Simulation summary

compound & symmetry & system & theory & remark & result & measured \\
\hline
Ni6In2BiSb & Pmm2 & Mn substituting for Ni (next to 1 Bi, 2 In, 6 Ni and 2 Sb), 8.33% Mn & LDA & - & DOS within ~0.4 eV of E$_F$ 0.672 states/eV per atom; spin polarisation near the Fermi level -8.56 %; net spin magnetic moment per cell 3.049 μB; highest spin magnetic moment among all atomic sites 2.465 μB & - \\
willemite-II Si3N4 & I-43d & neutral Si-on-N antisite, 28-atom cell, Si-rich & rSCAN & doubtful: it includes the strain energy of another functional's geometry & defect formation energy 6.03 eV & - \\
MgRuN2 & R3m & (11-20) surface, 9.8 Å film & PBEsol & doubtful: it includes the strain energy of another functional's geometry & surface energy γ 0.67 J/m² & - \\
GaN (gallium nitride) & - & - & PET-OMAD-S (machine-learned potential) & - & mean atomic volume 11.4 Å³ per atom & volume = 11.52 Å³/atom (diffraction) \\